First-principles data

| compound | space group | system | functional | remark | result | expt. |
|---|---|---|---|---|---|---|
| RbNbSe3 | Amm2 | - | GGA-PBEsol | - | compression modulus 33 GPa | - |
| WMo5N6 | C2/m | [001] axis strained uniaxially by +2% | GGA-PBEsol | - | largest W–ligand distance in the first coordination shell 2.165 angstrom; ⟨ε⊥⟩ -0.522 % | - |
| WSSe | P-3m1 | - | optB88-vdW | without LO-TO splitting | highest optical phonon frequency at Γ 412 cm^-1 | WSSe (Janus 2H-type monolayer, P3m1): highest zone-centre phonon = 420 cm⁻¹ (monolayer, 298 K, Raman) |
| ScInO3 | R32 | (0001)-plane biaxial strain: +2%, cell clamped out of plane | r²SCAN | doubtful | E_strained − E_unstrained 12.83 meV per atom | - |
| NaAuCl2 | Amm2 | P = 3 GPa | GGA-PBEsol | - | D(E) averaged from about 0.2 eV below to about 0.2 eV above EF 0.076 states/eV per atom | - |
| orthorhombic CrVO4 | Cmcm | - | rSCAN | doubtful: it includes the strain energy of another functional's geometry | ΔE relative to Cmmm -49.87 meV per atom | - |
| K3LaI6 | Fm-3m | lattice fixed to that of K3LaBr6 | HSE06@PBE | - | calculated lowest direct band-gap energy E_dir 4.077 eV | - |
| Ga3As2Sb | P3m1 | - | GGA-PBEsol | doubtful | c13 30.26 GPa; c33 127.9 GPa; c44 33.49 GPa | - |
| Be2Cd2SeTe3 | C2 | - | GGA-PBEsol | - | heat of formation -0.42 eV/atom | - |
| ZrTi3O8 | Cm | -2% biaxial strain in the (100) plane | GGA-PBE | - | E_strained − E_unstrained 9.014 meV per atom; ⟨σ∥⟩ (tension positive) -5.450 GPa | - |
| LiCaSb | P4/nmm | - | GW (G0W0 from PBE) | - | calculated band gap Eg 1.71 eV | - |
| rhombohedral chromium(III) sulfide | - | - | CHGNet 0.3.0 (machine-learned potential) | without LO-TO splitting | highest optical phonon frequency at Γ 295 cm^-1 | highest zone-centre phonon = 363.5 cm⁻¹ (powder, Raman) |